r2SCAN gives CaAlNpO₆ (space group P3̄1c, #163) a calculated smallest valence-to-conduction band separation at the same k-point of 1.22 eV and a calculated Eg (with SOC) of 1.01 eV. HSE06 gives CsNaCdS₂ (space group I4̄m2, #119) a calculated smallest valence-to-conduction band separation at the same k-point of 2.76 eV and a calculated Eg (with SOC) of 2.75 eV. HSE06 predicts that AgPb₂IBr₄ (space group C2/m, #12) has a calculated smallest valence-to-conduction band separation at the same k-point of 3.38 eV, a calculated Eg (with SOC) of 2.44 eV and a calculated min. direct gap (incl. SOC) of 2.56 eV. r²SCAN+rVV10 gives ordered Cs₀.₂Rb₀.₈H (space group Immm, #71) a calculated smallest valence-to-conduction band separation at the same k-point of 2.93 eV. HSE06 predicts that Ca2AuN (space group R-3m) has a calculated smallest valence-to-conduction band separation at the same k-point of 1.34 eV, a calculated Eg (with SOC) of 1.22 eV and a calculated min. direct gap (incl. SOC) of 1.22 eV. HSE06 gives Cs₂TiW₃O₁₂ (space group R3̄m, #166) a calculated smallest valence-to-conduction band separation at the same k-point of 3.96 eV, a calculated Eg (with SOC) of 3.68 eV and a calculated min. direct gap (incl. SOC) of 3.77 eV. In experiments on CsTi0.5W1.5O6 (alloy, Fd-3m), the band gap is 3.5 eV (diffuse reflectance). HSE06 predicts that MgMnIn₂Br₆ (space group P1̄, #2) has a calculated smallest valence-to-conduction band separation at the same k-point of 3.67 eV. HSE06 predicts that C₁₄H₁₄N₄S₂ (space group P2₁/c, #14) has a calculated smallest valence-to-conduction band separation at the same k-point of 2.76 eV and a calculated Eg (with SOC) of 2.76 eV. HSE06 predicts that FeHfF₆ (space group P1̄, #2) has a calculated smallest valence-to-conduction band separation at the same k-point of 4.26 eV and a calculated Eg (with SOC) of 4.21 eV. HSE06 predicts that AmSn(PO4)2 (space group C2/m) has a calculated smallest valence-to-conduction band separation at the same k-point of 0.98 eV. HSE06 predicts that LiUO₂(AsO₄)·4H₂O (space group P4/n, #85) has a calculated smallest valence-to-conduction band separation at the same k-point of 5.02 eV, a calculated Eg (with SOC) of 4.62 eV and a calculated min. direct gap (incl. SOC) of 4.64 eV. HSE06 gives In₂GaNpCl₆ (space group R3, #146) a calculated smallest valence-to-conduction band separation at the same k-point of 3.28 eV.